Calculated properties

With PBE+D3, we obtain for γ-copper monobromide a TO phonon wavenumber at the Brillouin zone centre of 140 cm⁻¹. Experimentally, it has a zone-centre TO phonon of 127 cm⁻¹. Calculations on beta-magnesium molybdate with B3LYP yield a lattice parameter a of 10.367 Å, a b-axis length of 9.383 Å, a c-axis length of 7.061 Å and a crystallographic angle β of 106.45 deg. Calculations on CuAl2-type iron digermanide with r2SCAN0 yield a local spin moment on Fe of 2.88 μB. Experiment gives FeGe2 (I4/mcm) an ordered moment of 1 μB (for Fe, 4.2 K, approximate). Calculations on Nb5Ga3 [I4/mcm, No. 140] with PBE0 yield a volume of 16.7 Å^3/atom. Experimentally, it has a volume of 16.78 Å³/atom (diffraction). Calculations on Mg10Si3O14(OH)4 [Pnn2, No. 34] with HSEsol yield a volume of 8.7 Å^3/atom. When it is measured, the volume is 8.94 Å³/atom (diffraction). With r2SCAN, we obtain for SrAl2O4 [P21] a calculated band-gap energy of 4.92 eV. Measurements on it find a band gap of 6.5 eV. Calculations on CaCu5-type lanthanum pentanickel with rev-vdW-DF2 yield a C33 of 270 GPa, a C44 of 64.2 GPa and a C66 of 49.2 GPa. Experiment gives it a C33 of 230 GPa (hexagonal) and a C44 of 59.9 GPa (hexagonal). Calculations on geikielite (MgTiO3) [R-3] (on the r2SCAN structure) with PBE0 yield a calculated band-gap energy of 6.07 eV. As measured, it has a band gap of 3.7 eV (geikielite).